{"formula": "Li2CrF6", "sg": "#136", "xc": "PET-OMat-S (machine-learned potential)", "bulk modulus B0 [GPa]": 50}
{"formula": "fcc Ca", "sg": "Fm-3m", "case": "-3% uniaxial strain along [001]", "xc": "PBE", "near-Fermi-level density of states (DOS, window half-width ≈ 0.2 eV) [states/eV per atom]": 1.301, "strain energy per atom [meV atom⁻¹]": 0.723, "applied uniaxial stress (σ > 0 for tension) [GPa]": -0.183}
{"formula": "Cs2TlNiF6", "sg": "#225", "case": "at a pressure of 5 GPa", "xc": "PBEsol", "near-Fermi-level density of states (DOS, window half-width ≈ 0.2 eV) [states/eV per atom]": 0.170, "spin polarization near EF [%]": 99.79, "max. atomic spin moment ms [μB]": 1.037}
{"formula": "rutile GeO2", "sg": "P42/mnm", "xc": "PET-OMAD-S (machine-learned potential)", "mean atomic volume [Å3/atom]": 9.4, "lab value": "volume 9.22 Å³/atom (diffraction)"}
{"formula": "Heusler Cu2NiSn", "xc": "LDA", "near-Fermi-level density of states (DOS, window half-width ≈ 0.2 eV) [states/eV per atom]": 0.412, "avg. Fermi velocity vF [10⁵ m/s]": 7.651}
{"formula": "MnZnPI", "sg": "Cm", "case": "+0.75% biaxial strain in the (010) plane", "xc": "BLYP", "total magnetic moment per atom [Bohr magnetons per atom]": 0.00}
{"formula": "ordered In0.5Ga0.5As0.5Sb0.5", "sg": "#160", "case": "biaxially strained by +3.6% in the (0001) plane", "xc": "PBE", "lowest optical phonon frequency at Γ (imaginary shown as negative) [cm-1]": 41.10}
{"formula": "Sb4PI", "sg": "#99", "xc": "r2SCAN", "remark": "doubtful: it includes the strain energy of another functional's geometry", "heat of formation [eV atom⁻¹]": 0.20}
{"formula": "YSc3O6", "sg": "#146", "xc": "PBE", "mean atomic volume [Å3/atom]": 12.5}
{"formula": "willemite-II Si3N4", "case": "[111] axis strained by +2%, remaining dimensions unchanged", "xc": "r2SCAN", "strain energy per atom [meV atom⁻¹]": 6.734, "applied uniaxial stress (σ > 0 for tension) [GPa]": 11.12}
{"formula": "simple cubic Ge", "sg": "#221", "xc": "PBE+SOC", "near-Fermi-level density of states (DOS, window half-width ≈ 0.4 eV) [states/eV per atom]": 0.477}
{"formula": "CaHgOS", "sg": "P63mc", "case": "+1.6% biaxial strain in the (0001) plane", "xc": "LDA", "strain energy per atom [meV atom⁻¹]": 3.438, "average in-plane stress (tensile positive) [GPa]": 1.794}
{"formula": "YSc2N3", "sg": "P-3m1", "case": "-1% uniaxial strain along [0001]", "xc": "PBE", "unit-cell parameter a [angstrom]": 3.297, "lattice constant c [angstrom]": 7.971, "calculated density [g/cm³]": 4.888, "mean nearest-neighbor separation [angstrom]": 2.306, "shortest Y–neighbor distance in the first coordination shell [angstrom]": 2.383, "largest Y–ligand distance in the first coordination shell [angstrom]": 2.383}
{"formula": "ZrSiC2", "sg": "R3m", "case": "+1.6% uniaxial strain along [0001]", "xc": "HSE06@PBE", "computed E_gap [eV]": 1.73}
{"formula": "ZrNbCN", "sg": "R3m", "xc": "PBEsol", "near-Fermi-level density of states (DOS, window half-width ≈ 0.2 eV) [states/eV per atom]": 0.334, "avg. Fermi velocity vF [10⁵ m/s]": 6.677}
{"formula": "TaWSSe3", "sg": "P3m1", "case": "+1.5% biaxial strain in the (0001) plane, other dimensions held", "xc": "PBE", "near-Fermi-level density of states (DOS, window half-width ≈ 0.2 eV) [states/eV per atom]": 0.443}
{"formula": "Pb8Cd2S5Te5", "sg": "Cm", "case": "-1% uniaxial strain along [100]", "xc": "PBE", "unit-cell parameter a [angstrom]": 31.51, "b lattice parameter [angstrom]": 4.395, "lattice constant c [angstrom]": 9.083, "calculated density [g/cm³]": 7.181, "mean nearest-neighbor separation [angstrom]": 2.873, "shortest Cd–neighbor distance in the first coordination shell [angstrom]": 2.617}
{"formula": "CdZn3S2Se2", "sg": "P3m1", "xc": "PBEsol", "electron effective mass [m_0]": 0.12}
{"formula": "GeSc2Se2Te2", "sg": "#119", "case": "biaxially strained by -1.6% in the (001) plane", "xc": "r2SCAN", "mean atomic volume [Å3/atom]": 25.9}
{"formula": "LiOH", "sg": "#129", "xc": "r2SCAN+D4", "computed E_gap [eV]": 5.01}
{"formula": "CdZn2SeTe2", "sg": "#8", "case": "biaxially strained by +1.2% in the (010) plane", "xc": "Stillinger-Weber (force field)", "strain energy per atom [meV atom⁻¹]": 2.400, "average in-plane stress (tensile positive) [GPa]": 1.126}
{"formula": "rock-salt GaN", "sg": "#225", "xc": "PBEsol", "arithmetic mean of the Voigt and Reuss shear moduli [GPa]": 153.5, "Hill Young's modulus EH [GPa]": 377.2, "C11 [GPa]": 354.9, "C12 [GPa]": 170.0, "C44 [GPa]": 215.7, "lab value": "GaN (P63mc): shear modulus 123 GPa (isotropic average of measured elastic constants); GaN (hexagonal, P63mc): Young's modulus 305 GPa (Voigt average of measured single-crystal stiffnesses)"}
{"formula": "Nb5C6", "sg": "#193", "xc": "PET-OMat-S (machine-learned potential)", "bulk modulus B0 [GPa]": 236}
{"formula": "orthorhombic CrVO4", "case": "biaxially strained by +0.8% in the (010) plane", "xc": "PBEsol", "remark": "not the ground state", "electron effective mass [m_0]": 0.97}
{"formula": "AuCuBr2", "sg": "#156", "case": "in the AuCuCl2 lattice", "xc": "PBE", "mean nearest-neighbor separation [angstrom]": 2.356, "average distance from the Br site to the atoms in its nearest-neighbour shell [angstrom]": 2.381}
{"formula": "ordered Hf0.5Zr0.5GeO4", "sg": "#6", "xc": "SCAN", "reciprocal of the direction-averaged inverse hole effective mass [m_0]": 2.354}
{"formula": "wurtzite CdSe", "xc": "PBE+D3(BJ)", "mean atomic volume [Å3/atom]": 28.7, "lab value": "volume 28.05 Å³/atom (diffraction)"}
{"formula": "KCdBi", "sg": "#129", "xc": "SevenNet-0 (machine-learned potential)", "heat of formation [eV atom⁻¹]": -0.35}
{"formula": "BaTi2HfO6", "sg": "#155", "case": "at a pressure of 6 GPa", "xc": "PBEsol", "near-Fermi-level density of states (DOS, window half-width ≈ 0.2 eV) [states/eV per atom]": 0.442, "spin polarization near EF [%]": 25.72, "max. atomic spin moment ms [μB]": 0.481}
{"formula": "Ga2Te2ClI", "case": "sheet", "xc": "HSE03", "remark": "doubtful", "ionisation energy [eV]": 6.49}
{"formula": "Hf2V2CN3", "sg": "#12", "case": "biaxially strained by +2% in the (100) plane", "xc": "PBEsol", "computed E_gap [eV]": 0.00}
{"formula": "19H-SiC", "xc": "HSE06@PBE", "computed E_gap [eV]": 2.91, "lab value": "SiC (α, P63mc): band gap 3.03 eV (0 K)"}